Simulation summary

| crystal | symmetry | system | expt. | theory | enthalpy of formation [eV atom⁻¹] |
|---|---|---|---|---|---|
| monoclinic BiTiO₃Br | C2/m, #12 | - | - | HSE06 hybrid DFT | -2.13 |
| tetragonal HfTe | P4/nmm, #129 | - | - | r2SCAN meta-GGA | -0.78 |
| In17Al18BiP36 | Pm | - | - | r²SCANh | -0.54 |
| rhombohedral Sc₆WO₁₂ | R3̄, #148 | - | formation enthalpy -6577.2 kJ/mol | HSE06 hybrid DFT | -3.41 |
| orthorhombic SmTiCo₁₁ | Imm2, #44 | - | - | r2SCAN meta-GGA | -0.09 |
| orthorhombic Ba₂AgO₃ | Immm, #71 | - | - | r2SCAN meta-GGA | -2.04 |
| cubic MgC | Fm3̄m, #225 | - | - | r2SCAN meta-GGA | 1.27 |
| triclinic Ti₂Ta₄Nb₅ | P1̄, #2 | - | - | r²SCAN+rVV10 | 0.02 |
| skutterudite RhSb₃ | - | - | formation enthalpy -140 kJ/mol (give or take 0.022, by direct synthesis calorimetry) | r²SCAN+rVV10 | -0.43 |
| monoclinic Ag₂HgSnTeS₃ | Cm, #8 | - | - | r²SCAN+rVV10 | -0.24 |
| cubic Ga₄Bi₃As | P4̄3m, #215 | - | - | r²SCAN+rVV10 | -0.06 |
| tetragonal Ba₁₁Sr₄CaO₁₆ | I4/mmm, #139 | - | - | r²SCAN0 | -2.78 |
| monoclinic Sc₄Ga₂O₉ | P2₁/c, #14 | - | - | r2SCAN meta-GGA | -3.18 |
| hexagonal Nb₄GaAlC₂ | P6̄m2, #187 | - | - | r2SCAN meta-GGA | -0.60 |
| triclinic Hg₃Cd₈NbSe₁₂ | P1, #1 | - | - | r²SCAN+rVV10 | -0.53 |
| Rh4Pt5 | I4/mmm | no spin | - | r2SCAN meta-GGA | -0.02 |